Measurements on unstrained CrF3 (R-3c) find an ordered moment of 3 μB (for Cr, 4.2 K). We ran PBEsol+U on chromium(III) fluoride (CrF₃) (R3̄c) (+3.6% biaxial strain in the (0001) plane) and found that its largest spin moment on one atom is 2.859 μB. When Ba2FeMoO6 (Fm-3m) is measured, the ordered moment is 4.1 μB (for Fe, 10 K, neutron powder diffraction). When double perovskite barium iron molybdate is calculated with DFT-r2SCAN, the largest spin moment on one atom is 3.920 μB. We ran DFT-r2SCAN on epsilon-LiV₂O₅ and found that its largest spin moment on one atom is 0.386 μB. When SrCo2HfO6 (R-3c) is calculated with PBE+U, the largest spin moment on one atom is 2.970 μB.